* MgCeRu2P2 in P-3m1, No. 164: N12 density of states within about 0.2 eV of the Fermi level 1.024 states/eV per atom
* C7H5NO5 in P-1, No. 2, biaxially strained by +1.5% in the (001) plane: HSE06+D3 computed band gap 3.65 eV
* Pb2FeH6 in Fm-3m, No. 225: SCAN volume 10.9 Å³/atom
* Ti2Ru8Zn3InGa2 in I4/mmm, No. 139: GGA-PBEsol energy of formation -0.20 eV/atom
* Ta2V4FeIr in Pm, No. 6, -0.5% [010] uniaxial strain: HSE density of states within about 0.2 eV of the Fermi level 0.419 states/eV per atom
* TiCo2Ge in Pm-3m: r²SCAN+rVV10 net moment 0.50 μB/atom; vs expt.: TiCo2Ge (Fm-3m): net moment = 0.497 μB/atom (roughly, at 2 K, by SQUID magnetometry, on a polycrystal)
* C3Se8 in P-1, No. 2, at 0.5 GPa: r²SCAN+D3(BJ) longest distance from C to its first shell of neighbours 1.864 Å, change in volume -3.196 %
* CdHg4Se2Te3 in I-4m2: SevenNet-l3i5 (machine-learned potential) energy of formation -0.24 eV/atom
* ZrNb3Mo3Al in R3, No. 146: r²SCAN density 8.249 g/cm³, mean distance to the nearest neighbour 2.636 Å, lattice constant a 7.306 Å, lattice constant c 8.946 Å, mean distance from the Zr site to its 12 nearest neighbours 2.894 Å
* Cs2PtF6 in Fm-3m, No. 225, same cell size and shape as Cs2NiF6: vdW-DF (remark: doubtful) hole mass (harmonic mean over directions) 9.033 m_e
* Te4As3PS2 in Cm, No. 8: rVV10 volume 26.8 Å³/atom
* LiTaO3 in Pnma, No. 62: r²SCANh computed smallest direct gap 3.921 eV; vs expt.: LiTaO3 (R3c): smallest direct gap = 4.9 eV (298 K)
* Sc5Tl3 in P4/mmm, No. 123: GGA-PBEsol density 7.628 g/cm³, mean distance to the nearest neighbour 3.103 Å, lattice constant a 3.324 Å, lattice constant c 16.51 Å, mean distance from the Tl site to its 12 nearest neighbours 3.177 Å
* SrCa3Cu4 in P3m1, No. 156, +2% [1-100] uniaxial strain: optB88-vdW density of states within about 0.2 eV of the Fermi level 0.556 states/eV per atom
* TaAu5 in P-62m, No. 189: revTPSS density of states within about 0.2 eV of the Fermi level 0.379 states/eV per atom
* Sr2RuZnO6 in I4/m, No. 87: HSE volume 12.2 Å³/atom
* FeWCl7 in P1, No. 1: r²SCAN+D3(BJ) energy of formation -1.05 eV/atom
* Ru4IrRh3Co6 in Pm, No. 6: GGA-PBEsol energy of formation 0.11 eV/atom
* C3H12InN in R3m, No. 160: r²SCAN+D3(BJ) (remark: doubtful: it relaxed to a cell whose proportions differ from the given one's by over 8%) volume 10.3 Å³/atom
* HfAu5 in Cmmm, No. 65: PET-OMat-S (machine-learned potential) bulk modulus 136 GPa
* Sc2TiCu in P4/mmm, -1% uniaxial strain along [001]: r²SCAN lattice constant a 3.124 Å, lattice constant c 7.726 Å, density 4.433 g/cm³, mean distance to the nearest neighbour 2.876 Å, shortest distance from Sc to its first shell of neighbours 2.813 Å, longest distance from Sc to its first shell of neighbours 3.124 Å
* Sn2PbCdTe4 in Cmmm, No. 65: PET-OMat-S (machine-learned potential) bulk modulus 42 GPa
* LiLa2AuO2S2 in P-4m2, No. 115: r²SCAN hole mass (harmonic mean over directions) 0.679 m_e
* ZrPt2In in P4/mmm, No. 123: r²SCAN volume 18.2 Å³/atom